Computed values

According to PBEsol, Ni₂CoFe₂ (R3̄m, no. 166) has a mean atomic volume of 10.7 Å^3/atom.

According to HSE06, a two-dimensional crystal of BiCl₃ has a calculated energy gap of 4.32 eV.

According to optB88-vdW, NiAs-type MoN (P63/mmc) (at 10 GPa) (remark: without LO-TO splitting) has an ω_max(Γ) of 636 1/cm.

According to MACE-MPA-0 (machine-learned potential), ordered Sn₁.₂₅Ge₀.₇₅C (P3m1, no. 156) has a formation energy from the elements of 0.54 eV per atom.

At the PBE level, ordered Ba₀.₅Sr₀.₅TiO₃ (P4/mmm, no. 123) (+1.5% (100) biaxial strain, out-of-plane dimension fixed) shows an electron effective mass of 0.57 m_0.

According to PBEsol, NiCuSeTe (R3m, no. 160) has a DOS within ~0.2 eV of EF of 0.611 states/eV per atom and a Fermi-surface average of vF of 5.524 10⁵ m/s.

According to SevenNet-0 (machine-learned potential), Ni₂CoFe₃ (P4/mmm, no. 123) has an incompressibility of 141 GPa.

According to r2SCAN, ScRbO₂ (P6₃/mmc, no. 194) (under biaxial strain of -4.5% in the (0001) plane) has a calculated energy gap of 3.88 eV.

According to PBEsol, ordered Mg₀.₂Cd₀.₈O (Cm, no. 8) (under uniaxial strain of +2% in the [010] direction) has an elastic strain energy of 1.004 meV atom⁻¹ and an applied uniaxial stress (σ > 0 for tension) of 1.054 GPa.

According to PBE, In2GaSb3 (P3m1) has a formation energy from the elements of -0.12 eV per atom.

At the PBE level, AuInSb₂ (P3m1, no. 156) shows a formation energy from the elements of 0.06 eV per atom.

At the r2SCAN level, ordered Hf₀.₅Ti₀.₅Se₂ (Cmmm, no. 65) (under uniaxial strain of +4.5% in the [100] direction) shows a DOS within ~0.2 eV of EF of 0.059 states/eV per atom, an elastic strain energy of 19.80 meV atom⁻¹ and an applied uniaxial stress (σ > 0 for tension) of 5.578 GPa.

According to PBEsol, ordered Hf₀.₅Ti₀.₅O₂ (Pmn2₁, no. 31) (under biaxial strain of +2.25% in the (001) plane) (remark: doubtful) has an elastic strain energy of 5.829 meV atom⁻¹.

At the PBE level, AlIn₂As₂Sb (Imm2, no. 44) (+2.4% strain along the [001] axis, no transverse cell relaxation) shows an elastic strain energy of 3.832 meV atom⁻¹ and an applied uniaxial stress (σ > 0 for tension) of 1.683 GPa.

At the PBE level, Bi₂MnCa (I4̄m2, no. 119) (under uniaxial strain of +3% in the [100] direction) shows a maximum atom-resolved spin moment of 3.988 μB. In experiments on unstrained Bi2MnCa (P4/nmm), the ordered moment is 3.73 μB (for Mn, 10 K, neutron powder diffraction).

At the r2SCAN+rVV10 level, MgSn₃O₄ (P4mm, no. 99) shows a calculated minimum direct band gap of 1.956 eV.

At the PBEsol level, WNb₂Ta₂Si₅ (R3̄m, no. 166) shows a formation energy from the elements of -0.03 eV per atom.

At the PBE level, alpha-V₂Zn₃O₈ (under biaxial strain of +0.8% in the (100) plane) shows a calculated energy gap of 2.67 eV. Measurements on unstrained V2Zn3O8 (Cmce) find a band gap of 2.96 eV (powder, UV-vis absorption edge with integrating sphere).

According to rev-vdW-DF2, PbSiSe3 (R3m) (+1.6% biaxial strain in the (0001) plane) has a mean atomic volume of 24.9 Å^3/atom.

According to PBEsol, ordered Zr₀.₅Ti₀.₅O₂ (C2, no. 5) has an electron effective mass of 1.16 m_0.

At the PBE level, Ga₂In₄P₃As₃ (Cm, no. 8) (under biaxial strain of +1.5% in the (001) plane) shows a calculated minimum direct band gap of 0.282 eV.

According to revTPSS, TaW₃ (P2/m, no. 10) has a mean atomic volume of 16.2 Å^3/atom.

At the PBEsol0 level, SiS₂ (Pa3̄, no. 205) shows a calculated minimum direct band gap of 0.572 eV.

According to PBE+D3(BJ), ZrSSe (P3m1) has a G_Hill of 26.83 GPa, an aggregate Young's modulus Y (VRH) of 65.13 GPa, an elastic stiffness constant C11 of 123.3 GPa, an elastic stiffness constant C12 of 25.22 GPa and an elastic stiffness constant C13 of 9.44 GPa.

According to optB88-vdW, GeSSe (P3m1, no. 156) (at the lattice parameters of SnSSe) has a calculated energy gap of 0.00 eV.

At the LDA level, ordered PbS₀.₅Se₀.₅ (R3̄m, no. 166) shows a mean atomic volume of 25.7 Å^3/atom.

According to PBEsol, NiCoSi₄ (R3̄m, no. 166) has a Fermi-level density of states of 0.196 states/eV per atom.

According to rev-vdW-DF2, SnO (Cmc2₁, no. 36) has a calculated energy gap of 1.33 eV. In experiments on SnO (P4/nmm), the band gap is 0.7 eV.

At the PBEsol level, LiGa₃ (Pm3̄m, no. 221) (under biaxial strain of -2.4% in the (111) plane) (remark: without LO-TO splitting) shows an ω_max(Γ) of 348 1/cm.

According to PBE, AlGaZn₃O₆ (R3m, no. 160) (under uniaxial strain of +1.5% in the [0001] direction) has a calculated minimum direct band gap of 1.422 eV.

At the PBE+U level, CrKRb₂F₇ (P4/mbm, no. 127) shows a mean atomic volume of 18.2 Å^3/atom.

At the MACE-MPA-0 (machine-learned potential) level, ZrTaSi₂ (Pmc2₁, no. 26) (remark: without LO-TO splitting) shows an ω_max(Γ) of 402 1/cm.